Calculated properties

| Crystal | Symmetry | System | Method | Result | experiment |
|---|---|---|---|---|---|
| Nb3Cl7 | Cmce | neutral Nb vacancy, Nb-rich | r²SCAN+rVV10 | formation energy 3.68 eV | - |
| Al4Hf2C5 | R-3m, No. 166 | - | r²SCAN | theoretical bandgap 0.00 eV | - |
| Mo8In15BiO48 | Cmm2, No. 35 | - | HSE | ΔHf -1.65 eV atom⁻¹ | - |
| palladium selenite | P21/m, No. 11 | - | HSE | theoretical bandgap 2.84 eV | PdSeO3 (P21/m): optical gap 2.71 eV (nanostructure, 2 layers, UV-vis absorption) |
| TiV5C3 | C2/m | - | r²SCAN+rVV10 | ΔHf -0.56 eV atom⁻¹ | - |
| LiSrCuGeSe4 | I-4 | - | the study of doping limits (r²SCAN, against HSE06's band edges) | p-type pinning level E_pin − E_VBM -0.21 eV; depth of the n-type pinning level below the bottom of the conduction band 0.98 eV | - |
| Sc5BiSb4 | P63/mmc | - | r²SCAN+rVV10 | cell volume per atom 25.5 A^3/atom | - |
| zinc molybdate | I-4, No. 82 | - | r²SCAN+U | cell volume per atom 25.0 A^3/atom | ZnMoO4 (P-1): volume 14.27 Å³/atom (diffraction) |
| KBa3CN5F4 | Cmme, No. 67 | (001)-oriented surface | band alignment in G0W0 (on r²SCAN's bands) | ionisation energy of the most stable surface (G₀W₀) 3.78 eV; EA (G0W0) -2.32 eV | - |
| bismuth cobaltite | R-3, No. 148 | - | r²SCAN+U | ΔHf -1.22 eV atom⁻¹ | - |
| W3TiHf2 | P63/mmc, No. 194 | (21-30)-oriented surface | r²SCAN | specific surface energy 2.92 J/m² | - |
| Zr3Ta6PbSnC7 | P3m1 | - | r²SCAN | bulk modulus B 216 GPa | - |
| ReKN2 | Cmce, No. 64 | - | r²SCAN+rVV10 | cell volume per atom 18.2 A^3/atom | - |
| Rh2BaGe2 | I4/mmm, No. 139 | - | r²SCAN | ρ 7.58 g/cc; energy relative to the most stable decomposition products -102 meV/atom; energy of cohesion 4.96 eV atom⁻¹; Fermi-level density of states 0.22 per eV per atom | - |
| IrSbTe | P213 | - | r²SCAN+rVV10 | bulk modulus B 139 GPa | - |
| Cu2Au2O3 | I41/amd | - | r²SCAN | ρ 10.14 g/cc; energy relative to the most stable decomposition products 57 meV/atom; energy of cohesion 3.75 eV atom⁻¹ | - |
| BeZnCuSi4BN8 | Pmn21, No. 31 | - | HSE | net magnetic moment μ 0.00 μB per atom | - |
| Bi4MgS7 | Cm | - | r²SCAN+rVV10 | ρ 6.11 g/cc; energy relative to the most stable decomposition products 18 meV/atom; energy of cohesion 3.44 eV atom⁻¹ | - |
| MoTa12O33 | C2, No. 5 | neutral O-site vacancy | r²SCAN | total magnetic moment change ΔM upon vacancy formation 0.33 μ_B | - |
| Co2SrO4 | P21/m, No. 11 | - | r²SCAN+U | ρ 5.79 g/cc; energy relative to the most stable decomposition products 53 meV/atom | - |
| CdCu2SiTe2S2 | C2, No. 5 | - | r²SCANh | theoretical smallest direct gap 1.62 eV; theoretical Eg (with SOC) 1.57 eV; ρ 5.25 g/cc; energy relative to the most stable decomposition products 49 meV/atom | - |
| TaSc2S6 | P-31m, No. 162 | (112)-oriented surface | r²SCAN+D4 | WF 6.10 eV | - |
| SmEr3S6 | P21/m | - | r²SCAN | ΔHf -2.42 eV atom⁻¹ | - |
| Ta8Ir8Sr3Ba12KO48 | F-43m, No. 216 | - | GGA-PBEsol | ΔHf -2.47 eV atom⁻¹ | - |
| BeAl2SiP4 | I-4 | - | HSE06 with spin-orbit coupling where it matters, at 300 K | m*_DOS,h (HSE06) 1.11 m_0 | - |
| HfZnN2 | Pna21, No. 33 | - | HSE | theoretical smallest direct gap 4.30 eV | - |
| CuC2NH2Br | P-1, No. 2 | - | the RPA on parting layers (on PBEsol's orbitals, with r²SCAN+D4's spacing and relaxation) | exfoliation energy per unit area at the RPA level 14.9 meV/Å^2 | - |
| KNa2Ba4AgTe4F4 | P-42m | - | r²SCAN+rVV10 | cell volume per atom 27.3 A^3/atom | - |
| SnRh4Co4Mn4Sb3 | P-43m, No. 215 | - | r²SCAN | net magnetic moment μ 1.44 μB per atom | - |
| Al3Mn2 | P4132, No. 213 | - | r²SCAN | ρ 4.54 g/cc; energy relative to the most stable decomposition products 92 meV/atom; energy of cohesion 3.65 eV atom⁻¹; Fermi-level density of states 0.42 per eV per atom | - |
| Mo3N3H | P321 | - | r²SCAN | ΔHf -0.39 eV atom⁻¹ | - |
| KSiTe2 | Fmm2, No. 42 | - | derived from HSE06, and from the study of doping limits (r²SCAN, against HSE06's band edges) | doping-limit window width 0.82 eV | - |